First-principles data

compound; system; functional; average volume per atom [Å3/atom]; expt.
aluminum arsenide; biaxially strained by -1% in the (001) plane; PBEsol; 23; unstrained AlAs (F-43m): volume 22.67 Å³/atom (diffraction)